CoTiGe (space group P6̄2m), -0.8% biaxial strain in the (0001) plane / PBEsol / net magnetic moment μ: 0.00 μB/atom
AuTi (space group Pmma), at 9 GPa / LDA / net magnetic moment μ: 0.12 μB/atom
Ni2MnIn (space group Fm-3m) / PBEsol / net magnetic moment μ: 1.04 μB/atom [experimental value: saturation moment per atom = 1.1 μB (powder, ground-state spontaneous magnetisation)]
TaCo2Al (space group P4/mmm), spins alternating (110) planes / PBEsol / net magnetic moment μ: 0.00 μB/atom [experimental value: TaCo2Al (phase not stated): saturation moment per atom = 0.375 μB (at 4.2 or 5 K)]
CoAg₅Si₂O₈ (space group C2) / PBE+U / net magnetic moment μ: 0.19 μB/atom
VMnAsSb (space group P3m1), at 4 GPa / r²SCAN / net magnetic moment μ: 1.07 μB/atom
orthorhombic NiYO₃ perovskite / PBE+U / net magnetic moment μ: 0.20 μB/atom
NiFeAsBr (space group P3m1) / LDA / net magnetic moment μ: 0.48 μB/atom
Fe₂Sr₃O₅Br₂ (space group I4/mmm), +0.75% uniaxial strain along [001] / PBE+D3(BJ) / net magnetic moment μ: 0.65 μB/atom
Co₄NbTa (space group F4̄3m), +2% uniaxial strain along [001] / PBE / net magnetic moment μ: 0.17 μB/atom
SmPtGa3 (space group I-4m2) / r²SCAN / net magnetic moment μ: 1.16 μB/atom
siderite (FeCO₃) (space group R3̄c), -1% biaxial strain in the (11-20) plane / r²SCAN / net magnetic moment μ: 0.80 μB/atom
Fe2PCl, sheet, -0.5% uniaxial strain along a shortest lattice vector / PBEsol (remark: doubtful: the cells may differ in a second way, such as a distortion that only some of them made, so their differences needn't come from the stated change) / net magnetic moment μ: 1.08 μB/atom
SnVTe₄ (space group P2/m) / r²SCAN / net magnetic moment μ: 0.00 μB/atom
FeMoB₂ (space group Pmc2₁), on the lattice of CrFeB2 / PBE / net magnetic moment μ: 0.33 μB/atom
SnCoAu₂ (space group Fm3̄m) / PBEsol (remark: not the ground state) / net magnetic moment μ: 0.35 μB/atom
TiCoLa₂O₆ (space group Fm3̄m) / PBEsol / net magnetic moment μ: 0.10 μB/atom
Fe4SnGe7 (space group Amm2) / PBEsol / net magnetic moment μ: 0.38 μB/atom
MgTl2FeF7 (space group Imma) / PBE+U / net magnetic moment μ: 0.46 μB/atom
TaCrSe₄, ultrathin sheet, +1.6% uniaxial strain along a shortest lattice vector / HSEsol / net magnetic moment μ: 0.47 μB/atom
WFe2B4 (space group Immm) / PBEsol / net magnetic moment μ: 0.18 μB/atom
Mn₂Cs₄O₅ (space group Cm) / PBE+U / net magnetic moment μ: 0.73 μB/atom
YSm (space group P6₃/mmc) / PBEsol (remark: not the ground state) / net magnetic moment μ: 3.34 μB/atom
K2CoNiF6 (space group P4/mmm), +1% biaxial strain in the (001) plane / PBEsol (remark: doubtful: the cells may be in different spin or electronic states, so their differences needn't come from the stated change) / net magnetic moment μ: 0.50 μB/atom